DFT-PBEsol run on Zn2SSe (P3m1), -1.5% biaxial strain in the (0001) plane finished: unit-cell edge length a = 3.817 Å, c-axis lattice parameter = 6.431 Å, calculated density = 4.949 g/cc, average nearest-neighbor distance = 2.335 Å, shortest Se nearest-neighbour distance = 2.393 Å, longest Se bond length in the first coordination shell = 2.436 Å
PBE+D3(BJ) run on 2H-SnS₂ (P-3m1), under biaxial strain of +0.75% in the (0001) plane finished: unit-cell edge length a = 3.695 Å, c-axis lattice parameter = 5.741 Å, calculated density = 4.472 g/cc, average nearest-neighbor distance = 2.590 Å, shortest Sn nearest-neighbour distance = 2.590 Å, longest Sn bond length in the first coordination shell = 2.590 Å [experiment: unstrained SnS2 (CdI2 type, P-3m1): a = 3.649, c = 5.902 Å (single crystal, X-ray diffraction); unstrained SnS2 (hexagonal, P-3m1): density 4.51 g/cm³]
DFT-PBEsol run on trigonal Nb₂HfCN₂ (P-3m1) finished: unit-cell edge length a = 3.152 Å, c-axis lattice parameter = 7.682 Å, calculated density = 10.16 g/cc, average nearest-neighbor distance = 2.204 Å
DFT-PBEsol run on wurtzite CdS (P63mc), +0.5% biaxial strain in the (0001) plane finished: unit-cell edge length a = 4.150 Å, c-axis lattice parameter = 6.689 Å, calculated density = 4.808 g/cc, average nearest-neighbor distance = 2.530 Å, shortest Cd nearest-neighbour distance = 2.530 Å, longest Cd bond length in the first coordination shell = 2.533 Å [experiment: unstrained CdS (P63mc): a = 4.135, c = 6.712 Å (298 K, powder X-ray diffraction); unstrained CdS (hexagonal, P63mc): density 4.82 g/cm³ (298 K)]
r2SCAN+D3(BJ) run on brucite (MgH₂O₂) finished: unit-cell edge length a = 3.118 Å, c-axis lattice parameter = 4.575 Å, calculated density = 2.515 g/cc, average nearest-neighbor distance = 1.186 Å [experiment: a = 3.147, c = 4.769 Å (brucite), density 2.368 g/cm³ (brucite, X-ray density)]
DFT-PBEsol run on zincblende GaP finished: unit-cell edge length a = 5.435 Å, calculated density = 4.165 g/cc, average nearest-neighbor distance = 2.354 Å, shortest Ga nearest-neighbour distance = 2.354 Å, longest Ga bond length in the first coordination shell = 2.354 Å [experiment: a = 5.45 Å (300 K), density 4.13 g/cm³ (zincblende, 300 K)]
DFT-PBEsol run on tetragonal CdTi (P4/nmm), under biaxial strain of +3% in the (001) plane finished: unit-cell edge length a = 2.950 Å, c-axis lattice parameter = 8.554 Å, calculated density = 7.153 g/cc, average nearest-neighbor distance = 2.884 Å, shortest Cd nearest-neighbour distance = 2.950 Å, longest Cd bond length in the first coordination shell = 3.077 Å [experiment: unstrained CdTi (TiCu type (B11), P4/nmm): a = 2.904 Å]
DFT-PBEsol run on NbO (Pm-3m), at 1.5 GPa finished: unit-cell edge length a = 4.180 Å, calculated density = 7.426 g/cc, average nearest-neighbor distance = 2.090 Å, shortest O nearest-neighbour distance = 2.090 Å, longest O bond length in the first coordination shell = 2.090 Å, volume change = -0.566 % [experiment: NbO (Pm-3m) at ambient pressure: a = 4.203 Å; NbO (fcc, Pm-3m) at ambient pressure: density 7.26 g/cm³]
DFT-PBEsol run on rocksalt ZrC finished: unit-cell edge length a = 4.671 Å, calculated density = 6.726 g/cc, average nearest-neighbor distance = 2.336 Å, average distance d_avg from Zr to the 6 nearest atoms = 2.336 Å [experiment: a = 4.686 Å (NaCl type (B1)), density 6.73 g/cm³ (cubic, 293 K)]
DFT-PBEsol run on rhombohedral YOF (R-3m) finished: unit-cell edge length a = 3.761 Å, c-axis lattice parameter = 18.74 Å, calculated density = 5.378 g/cc, average nearest-neighbor distance = 2.296 Å, shortest O nearest-neighbour distance = 2.241 Å, longest O bond length in the first coordination shell = 2.246 Å [experiment: a = 3.798, c = 18.886 Å (powder X-ray diffraction), density 5.23 g/cm³ (rhombohedral, powder, X-ray density, X-ray diffraction)]
DFT-PBEsol run on B1 LiH finished: unit-cell edge length a = 3.975 Å, calculated density = 0.841 g/cc, average nearest-neighbor distance = 1.987 Å, average distance d_avg from H to the 6 nearest atoms = 1.987 Å [experiment: a = 4.083 Å (rock-salt, 298 K, natural lithium, x-ray diffraction), density 0.77 g/cm³ (rock-salt)]
DFT-PBEsol run on 2H-SiC (P63mc), at 3 GPa finished: unit-cell edge length a = 3.068 Å, c-axis lattice parameter = 5.035 Å, calculated density = 3.245 g/cc, average nearest-neighbor distance = 1.879 Å, shortest Si nearest-neighbour distance = 1.879 Å, longest Si bond length in the first coordination shell = 1.892 Å [experiment: SiC (2H (wurtzite), P63mc) at ambient pressure: a = 3.08, c = 5.05 Å; SiC (2H wurtzite, P63mc) at ambient pressure: density 3.2 g/cm³ (single crystal, X-ray density, X-ray diffraction)]
DFT-PBEsol run on trigonal Al₂PSb (P3m1), under biaxial strain of -1.5% in the (0001) plane finished: unit-cell edge length a = 4.034 Å, c-axis lattice parameter = 6.824 Å, calculated density = 3.570 g/cc, average nearest-neighbor distance = 2.439 Å, shortest Al nearest-neighbour distance = 2.376 Å, longest Al bond length in the first coordination shell = 2.658 Å
DFT-PBEsol run on tetragonal AlNiRuTi (P4mm) finished: unit-cell edge length a = 3.038 Å, c-axis lattice parameter = 5.692 Å, calculated density = 7.416 g/cc, average nearest-neighbor distance = 2.554 Å
DFT-r2SCAN run on trigonal VTaC (P3m1) finished: unit-cell edge length a = 3.010 Å, c-axis lattice parameter = 4.723 Å, calculated density = 10.93 g/cc, average nearest-neighbor distance = 2.089 Å
DFT-PBEsol run on zinc-blende ZnSe (F-43m), at 1 GPa finished: unit-cell edge length a = 5.604 Å, calculated density = 5.449 g/cc, average nearest-neighbor distance = 2.426 Å, shortest Zn nearest-neighbour distance = 2.426 Å, longest Zn bond length in the first coordination shell = 2.426 Å, volume change = -1.431 % [experiment: ZnSe (F-43m) at ambient pressure: a = 5.671 Å (300 K), density 5.27 g/cm³ (Irtran 4)]
DFT-PBEsol run on zircon-type LuPO4 (I41/amd) finished: unit-cell edge length a = 6.795 Å, c-axis lattice parameter = 5.952 Å, calculated density = 6.524 g/cc, average nearest-neighbor distance = 1.665 Å [experiment: a = 6.783, c = 5.947 Å (diffraction), density 6.5 g/cm³ (single crystal, Ce-activated)]
DFT-PBEsol run on InBPSb (R3m), +1.5% biaxial strain in the (0001) plane finished: unit-cell edge length a = 3.957 Å, c-axis lattice parameter = 19.46 Å, calculated density = 5.253 g/cc, average nearest-neighbor distance = 2.199 Å, shortest P nearest-neighbour distance = 1.951 Å, longest P bond length in the first coordination shell = 1.951 Å
DFT-PBEsol run on tetragonal Hf₂Ge (I4/mcm), under biaxial strain of +2.4% in the (001) plane finished: unit-cell edge length a = 6.713 Å, c-axis lattice parameter = 5.180 Å, calculated density = 12.22 g/cc, average nearest-neighbor distance = 2.764 Å, shortest Ge nearest-neighbour distance = 2.590 Å, longest Ge bond length in the first coordination shell = 2.851 Å [experiment: unstrained Hf2Ge (I4/mcm): a = 6.596, c = 5.291 Å (polycrystal, X-ray powder diffraction)]
DFT-PBEsol run on tetragonal InCuTe₂ (I-42d) finished: unit-cell edge length a = 6.182 Å, c-axis lattice parameter = 12.39 Å, calculated density = 6.080 g/cc, average nearest-neighbor distance = 2.620 Å, average distance d_avg from In to the 4 nearest atoms = 2.816 Å [experiment: a = 6.179, c = 12.365 Å (chalcopyrite, 298 K), density 6.1 g/cm³ (chalcopyrite)]
DFT-PBEsol run on CdHgSeTe (R3m) finished: unit-cell edge length a = 4.467 Å, c-axis lattice parameter = 21.83 Å, calculated density = 6.863 g/cc, average nearest-neighbor distance = 2.697 Å
DFT-r2SCAN run on trigonal WAlCN (P3m1) finished: unit-cell edge length a = 3.111 Å, c-axis lattice parameter = 5.640 Å, calculated density = 8.320 g/cc, average nearest-neighbor distance = 1.956 Å
DFT-PBEsol run on rhombohedral GaScN₂ (R-3m), pressurized to 8 GPa finished: unit-cell edge length a = 3.075 Å, c-axis lattice parameter = 14.60 Å, calculated density = 5.948 g/cc, average nearest-neighbor distance = 2.139 Å, shortest Sc nearest-neighbour distance = 2.180 Å, longest Sc bond length in the first coordination shell = 2.180 Å
DFT-PBEsol run on tetragonal Zn₂CdS₃ (I-4m2) finished: unit-cell edge length a = 3.880 Å, c-axis lattice parameter = 16.71 Å, calculated density = 4.481 g/cc, average nearest-neighbor distance = 2.360 Å
DFT-r2SCAN run on cooperite (PtS), under biaxial strain of -3% in the (001) plane finished: unit-cell edge length a = 3.391 Å, c-axis lattice parameter = 6.263 Å, calculated density = 10.47 g/cc, average nearest-neighbor distance = 2.308 Å, shortest S nearest-neighbour distance = 2.308 Å, longest S bond length in the first coordination shell = 2.308 Å [experiment: unstrained PtS (P42/mmc): density 10.04 g/cm³ (300 K); unstrained PtS (cooperite, P42/mmc): a = 3.47, c = 6.11 Å (298 K, X-ray diffraction)]
DFT-PBEsol run on Cu3Au-type Ir₃Nb finished: unit-cell edge length a = 3.881 Å, calculated density = 19.01 g/cc, average nearest-neighbor distance = 2.745 Å [experiment: a = 3.89 Å (diffraction), density 18.8 g/cm³ (L12)]
DFT-PBEsol run on BeTe (F-43m) finished: unit-cell edge length a = 5.612 Å, calculated density = 5.133 g/cc, average nearest-neighbor distance = 2.430 Å, average distance d_avg from Be to the 4 nearest atoms = 2.430 Å [experiment: a = 5.626 Å (sphalerite, 298 K), density 5.09 g/cm³ (zincblende, calculated density)]
DFT-PBEsol run on trigonal NiIrRu₂ (P3m1) finished: unit-cell edge length a = 2.678 Å, c-axis lattice parameter = 8.318 Å, calculated density = 14.56 g/cc, average nearest-neighbor distance = 2.564 Å
DFT-PBEsol run on AlB2-type MgB2 (P6/mmm), +0.8% uniaxial strain along [0001] finished: unit-cell edge length a = 3.064 Å, c-axis lattice parameter = 3.520 Å, calculated density = 2.666 g/cc, average nearest-neighbor distance = 2.011 Å, shortest Mg nearest-neighbour distance = 2.495 Å, longest Mg bond length in the first coordination shell = 2.495 Å [experiment: unstrained MgB2 (P6/mmm): a = 3.083, c = 3.521 Å, density 2.63 g/cm³ (X-ray density)]
DFT-PBEsol run on layered LiCoO2 (R-3m), -3% biaxial strain in the (10-10) plane finished: unit-cell edge length a = 2.828 Å, c-axis lattice parameter = 13.40 Å, calculated density = 5.378 g/cc, average nearest-neighbor distance = 1.920 Å, shortest Co nearest-neighbour distance = 1.888 Å, longest Co bond length in the first coordination shell = 1.911 Å [experiment: unstrained LiCoO2 (HT-LCO, layered, R-3m): a = 2.816, c = 14.08 Å; unstrained LiCoO2 (α-NaFeO2 type, R-3m): density 5.1 g/cm³ (theoretical (X-ray) density)]
DFT-PBEsol run on tetragonal Rh₂CaSi₂ (I4/mmm) finished: unit-cell edge length a = 4.052 Å, c-axis lattice parameter = 9.958 Å, calculated density = 6.136 g/cc, average nearest-neighbor distance = 2.523 Å [experiment: a = 4.07 Å (powder X-ray diffraction)]
DFT-PBEsol run on halite (NaCl) finished: unit-cell edge length a = 5.603 Å, calculated density = 2.206 g/cc, average nearest-neighbor distance = 2.802 Å, average distance d_avg from Cl to the 6 nearest atoms = 2.802 Å [experiment: a = 5.628 Å (rock salt, native rock salt, trace KCl), density 2.16 g/cm³ (300 K)]